SevenNet-0 (machine-learned potential) run on hexagonal TiO2 (P6_222) finished: average volume per atom = 20 Å³ per atom; vs experiment: TiO2 (P42/mnm): volume = 10.40 Å³/atom (diffraction)
GGA-PBEsol run on orthorhombic TiWO5 (Amm2) finished: average DOS within approximately ±0.2 eV of the Fermi level = 0.089 states/eV per atom
GGA-PBEsol run on tetragonal Mg2HgSeTe2 (I-4m2), biaxial ε∥ = +3.6%, (001) plane finished: a = 4.667 Å, c lattice constant = 17.29 Å, ρ = 5.144 g/cm³, mean nearest-neighbour distance = 2.713 Å, min. Hg–1NN distance = 2.828 Å, d_max from Hg to its first coordination shell = 2.828 Å
SevenNet-0 (machine-learned potential) run on monoclinic SnSi3C2Ge2 (Pm), biaxial ε∥ = +0.8%, (010) plane finished: energy difference ΔE with respect to the unstrained lattice = 1.124 meV per atom, average of the two in-plane principal stresses (tension taken as positive) = 1.349 GPa
PBE+U run on tetragonal HfV2SnO8 (I-42m) finished: a = 4.933 Å, c lattice constant = 10.51 Å
PW91 run on monoclinic SiGe (Pm) finished: calculated Eg^dir = 0.324 eV
r²SCAN run on cubic FeCoMn4O8 (F-43m) finished: highest spin magnetic moment among all atomic sites = 3.990 μ_B
HSE06@PBE run on rhombohedral MgCdSn2O6 (R3), biaxial ε∥ = +1.5%, (11-20) plane finished: calculated band gap = 3.0 eV